## In<sub>5</sub>Ga<sub>3</sub>Te<sub>4</sub>Se<sub>4</sub> (P3m1, #156), -1.5% biaxial strain in the (0001) plane
r2SCAN+D3(BJ) results
energy difference ΔE with respect to the unstrained lattice: 3.739 meV/atom
half-trace of the in-plane stress tensor (compression negative): -1.296 GPa

## Ge<sub>2</sub>Ga<sub>2</sub>Te<sub>5</sub> (P-3m1, #164), -0.5% biaxial strain in the (0001) plane
r2SCAN+rVV10 results
out-of-plane strain ε<sub>⊥</sub> for the (0001) orientation: 0.550 %

## Ag2CuS2 (P21/c)
PBEsol results
average DOS within approximately ±0.2 eV of the Fermi level: 0.389 states/eV per atom
polycrystalline shear modulus in the Voigt-Reuss-Hill approximation: 12.51 GPa
E<sub>VRH</sub>: 35.50 GPa
polycrystalline Poisson's ratio ν (Hill average): 0.419
polycrystalline longitudinal sound velocity: 3.691 km s⁻¹
polycrystalline transverse sound velocity: 1.377 km s⁻¹

## Ta4RuCo4Ni (P4/mmm)
PET-OMat-S (machine-learned potential) results
polycrystalline shear modulus in the Voigt-Reuss-Hill approximation: 58.79 GPa
E<sub>VRH</sub>: 161.2 GPa
elastic constant C<sub>11</sub>: 249.7 GPa
elastic constant C<sub>12</sub>: 194.3 GPa
elastic constant C<sub>13</sub>: 176.9 GPa
elastic constant C<sub>33</sub>: 276.8 GPa

## RuCo4 (I4/m)
r²SCAN results
average DOS within approximately ±0.2 eV of the Fermi level: 0.816 states/eV per atom
spin polarization around the Fermi energy: -30.72 %
maximum spin magnetic moment on a single atom: 1.868 Bohr magnetons

## SnO (tin oxide) (Cmce, #64)
r2SCAN+D3(BJ) results
V/N: 18 Å³ per atom
measured: SnO (P4/nmm): volume = 17.46 Å³/atom (diffraction)

## hexagonal Mo3ReS8 (P-6m2)
MACE-MPA-0 (machine-learned potential) results
remark: doubtful: it includes the strain energy of another functional's geometry
ΔE<sub>f</sub>: -0.7 eV/atom

## LaPtPdIn (P63mc)
PBEsol+SOC results
average DOS within approximately ±0.2 eV of the Fermi level: 0.513 states/eV per atom

## Sc5Rh4Cu (P4/mmm)
LDA results
remark: doubtful: it includes the strain energy of another functional's geometry
ΔE<sub>f</sub>: -0.9 eV/atom

## Ga<sub>3</sub>Al<sub>3</sub>P<sub>4</sub>Sb<sub>2</sub> (P3m1, #156)
PBEsol+SOC results
elastic constant C<sub>44</sub>: 33.69 GPa
polycrystalline Poisson's ratio ν (Hill average): 0.270
hardness (Vickers, empirical estimate): 5.653 GPa
polycrystalline longitudinal sound velocity: 5.475 km s⁻¹
polycrystalline transverse sound velocity: 3.076 km s⁻¹
Debye temperature from elastic constants: 358.3 K

## Mo (Fm-3m, #225)
PBEsol+SOC results
average DOS within approximately ±0.2 eV of the Fermi level: 1.248 states/eV per atom

## Ni<sub>2</sub>GeSe<sub>4</sub> (Fd-3m, #227)
TASK results
calculated E<sub>g</sub>: 0.0 eV

## C<sub>15</sub>H<sub>15</sub>N<sub>3</sub>O<sub>2</sub> (P-1, #2), at 3 GPa
r2SCAN+D3(BJ) results
reciprocal of the direction-averaged inverse hole effective mass: 2.157 m_e

## Nb-Co-Pt-Al compound Nb<sub>4</sub>CoPtAl<sub>6</sub> (P-3m1, #164), -2.4% biaxial strain in the (0001) plane
r²SCAN results
out-of-plane strain ε<sub>⊥</sub> for the (0001) orientation: 1.723 %

## AgAu4SbSn2 (Pmm2)
r²SCAN results
average DOS within approximately ±0.2 eV of the Fermi level: 0.306 states/eV per atom

## Rh-Co-Ru-Al compound Rh<sub>2</sub>CoRuAl<sub>4</sub> (R-3m, #166)
r²SCAN results
ΔE<sub>f</sub>: -0.9 eV/atom

## Zn<sub>6</sub>S<sub>3</sub>SeTe<sub>2</sub> (Cm, #8)
r²SCAN results
remark: doubtful: it includes the strain energy of another functional's geometry
ΔE<sub>f</sub>: -0.8 eV/atom

## Si<sub>6</sub>CSn<sub>4</sub>Ge (P1, #1), -0.5% biaxial strain in the (010) plane
HSE06 results
calculated lowest direct bandgap: 0.351 eV

## BeCdHgS<sub>3</sub> (beryllium cadmium mercury sulfide) (Cm, #8)
r²SCAN results
electron effective mass: 0.19 m_e

## Sc-Co-Ga compound Sc<sub>5</sub>CoGa<sub>4</sub> (P4/mmm, #123), -3% biaxial strain in the (001) plane
SCAN results
net spin moment: 0.1 Bohr magnetons per atom

## Ag<sub>3</sub>GeF<sub>7</sub> (R3m, #160)
r2SCANh results
calculated E<sub>g</sub>: 2.2 eV

## Ba-In compound BaIn (Cmcm, #63)
rMS-RPBEl results
average DOS within approximately ±0.4 eV of the Fermi level: 0.722 states/eV per atom

## Ti-Ni compound TiNi<sub>3</sub> (P2<sub>1</sub>/m, #11)
r²SCAN results
V/N: 11 Å³ per atom
measured: TiNi3 (P63/mmc): volume = 11.67 Å³/atom (diffraction)

## Nb-Co-Al compound NbCo<sub>2</sub>Al<sub>3</sub> (P4/mmm, #123)
r²SCAN results
a: 2.836 Å
c-axis lattice parameter: 9.680 Å
volumetric mass density: 6.220 g/cc
mean distance to the closest neighbouring atom: 2.508 Å